Calculated properties

When monoclinic ordered Ga₀.₅Al₁.₅S₃ (Pc) is calculated with r²SCAN, the reflectance at a wavelength of 58.4 nm from time-dependent density functional theory is 8 %, the reflectance at a wavelength of 30.4 nm from time-dependent density functional theory is 0.20 %, the absorption length at 58.4 nm (TDDFT) is 23.1 nm and the absorption length at 30.4 nm (TDDFT) is 234.7 nm.
We ran r²SCAN on Ni8Pt (I4/mmm) and found that its net spin moment is 0.7 μB/atom.
When tetragonal Sr₂BiO (P4/nmm) is calculated with r²SCAN, the calculated band gap is 0.0 eV.
We ran HSE on tetragonal Li₂Cu₄TiWTe₈ (I4̄m2) and found that its net spin moment is 0.0 μB/atom.
We ran r2SCAN with the coupling to phonons on cubic HfZr₇N₈ (Fm3̄m) and found that its linear specific heat coefficient at the r2SCAN level is 22.52 mJ/(mol K²).
When the (101) face of monoclinic Gd₂Fe₃Ni₇ (P2/m) is calculated with r²SCAN, the γ_surf is 2.0 J/m^2.
When ZnRuS4 (P21/c) is calculated with HSE, the net spin moment is 0.0 μB/atom.
When Ba2CaZn2As2F4 (I4/mmm) (gap: G0W0, wavelength: 193, thickness: 500) is calculated with r2SCAN with independent particles and G0W0's gap, at long wavelengths, the index of refraction n(λ → ∞) at the independent-particle level is 2.40 and the static birefringence Δn (IPA) is 0.151.
We ran AMSET without the carriers' screening of phonons (r2SCAN's bands fitted to HSE06's, with spin-orbit coupling) on MgCdSb4 (C2221) and found that its Seebeck coefficient calculated with AMSET at 600 K and an electron concentration of 10¹⁹ cm⁻³ is -279 μV K⁻¹, its Fröhlich scattering rate for electrons in the pristine material at 600 K is 14.4 per ps, its relative contribution of polar optical phonons to electron scattering in the pure crystal at 600 K is 91 % and its electrical conductivity at an electron concentration of 10¹⁹ cm⁻³ and 600 K (AMSET) is 655 S/cm.
When Pb4Hf3TiO12 (R3) is calculated with HSE, the calculated band gap is 4.0 eV.
When hexagonal Mg₂NiO₃ (P6₃/mmc) (temperature: 300) is calculated with Boltzmann equation in r2SCAN+U, the mean relative phonon linewidth at 300 K (r2SCAN+U) is 1.1 % and the wave-like tunneling fraction of the lattice thermal conductivity at 300 K from the Boltzmann transport equation with r2SCAN+U is 4.58 %.
We ran Boltzmann equation in PET-MAD, on a structure that the potential relaxed and DFT didn't on CuGa2PS2 (I-4m2) (temperature: 300) and found that its κ_C/(κ_P + κ_C) at 300 K (phonon BTE, ML potential) is 1.21 %, its 4ph share of the total scattering rate of heat-carrying phonons at 300 K (phonon BTE with an ML potential) is 17.7 %, its mean free path above which phonons carry half of the heat at 300 K (Boltzmann transport, machine-learned potential) is 133.0 nm, its lattice contribution to the a-axis thermal conductivity at 300 K (MLFF + BTE) is 9.79 W m⁻¹ K⁻¹, its κ_lat along the b axis at 300 K from the phonon Boltzmann equation with a machine-learned potential is 9.79 W m⁻¹ K⁻¹ and its c-axis lattice thermal conductivity at 300 K from the Boltzmann transport equation with a machine-learned potential is 6.56 W m⁻¹ K⁻¹.
We ran the Bethe-Salpeter equation for an X-ray absorption spectrum (on r2SCAN's bands) on triclinic (OF₂)(SF₆) (P1) and found that its Bethe–Salpeter O 1s photoabsorption cross section at the lowest-energy peak is 10.4 Mb.
We ran HSE on CaTa2O4 (Pbcm) and found that its calculated minimum direct band gap is 2.63 eV.
When trigonal Ga₂AlP₃ (P3m1) is calculated with the Wannier-Mott model (on r2SCAN's masses and permittivity) (remark: by the Wannier-Mott model), the calculated exciton binding energy E_b accounted for in the optical band gap is 0.02 eV.
We ran r2SCAN+rVV10 on hexagonal BaAg₅ (P6/mmm) and found that its volume per atom is 22 Å³/atom. In the lab, BaAg5 (P6/mmm) shows a volume of 22.42 Å³/atom (diffraction).
We ran r2SCAN+U on monoclinic Cs₄CoTiO₆ (C2/m) and found that its bulk modulus is 31 GPa.
We ran r²SCAN on Fe3Zn (Fm-3m) and found that its shear modulus G is 53 GPa and its modulus of elasticity in tension is 143 GPa.
When triclinic Zn(OH)₂·H₂O (P1) is calculated with GGA-PBEsol, the shear modulus G is 15 GPa and the modulus of elasticity in tension is 39 GPa.
We ran linear response in r2SCAN on orthorhombic YTcRu (Ima2) (spin-orbit: if heavy) and found that its electron-phonon mass enhancement parameter λ is 1.01.
When CaGeN2 (I-42d) is calculated with r²SCAN (remark: without LO-TO splitting), the highest Γ-point phonon frequency is 774 cm⁻¹.
We ran r2SCAN+rVV10 on tetragonal Rb₂Cu₂TiSe₄ (P4₂/mcm) and found that its calculated minimum direct band gap is 1.75 eV.
When delta-tungstia is calculated with HSE, the calculated minimum direct band gap is 2.99 eV. Experiment gives it a band gap of 2.6 eV (δ (triclinic), before transition to ε phase near -40 C).
When trigonal Li₂Sr₄Ca₇Si₄S₁₄ (P3̄m1) is calculated with HSE, the calculated minimum direct band gap is 1.43 eV and the calculated band gap in the presence of spin-orbit coupling is 1.41 eV.
We ran r²SCAN on orthorhombic NaInSb₄ (Pnma) and found that its volume per atom is 33 Å³/atom.
When BaSiN2 (Cmce) is calculated with r²SCAN, the mass density is 5.27 g/cm^3, the energy relative to competing phases is -133 meV/atom and the crystal binding energy relative to isolated atoms is 5.44 eV atom⁻¹.
We ran r2SCAN+rVV10 on the (112) surface of Na2Li2Ca8BiSb3O4 (Pmmm) (remark: may be polar) and found that its γ_surf is 1.1 J/m^2.
When orthorhombic In₄P₂Te₂Se (Imm2) is calculated with r2SCAN+rVV10, the mass density is 5.28 g/cm^3 and the crystal binding energy relative to isolated atoms is 3.24 eV atom⁻¹.
When cubic Ag₃TaTe₄ (P4̄3m) (temperature: 600, bands: hse06, carriers: electrons, doping: 19) is calculated with r2SCAN's bands fitted to HSE06's (with spin-orbit coupling), the HSE06+SOC band gap of the bands used is 1.75 eV.
When triclinic Bi₂ZrTiO₇ (P1) is calculated with r2SCANh, the heat of formation is -2.5 eV atom⁻¹.
When trigonal BaSn₂ (P3̄m1) is calculated with HSE06 with spin-orbit coupling, the E_inv (HSE06, negative for inverted bands) is -1.50 eV, the HSE06+SOC band gap is 0.00 eV and the topological gap (HSE06) is 0.00 eV.
When rhombohedral Ba₄Zr(PO₄)₄ (R3̄m) is calculated with HSE, the calculated band gap is 5.0 eV.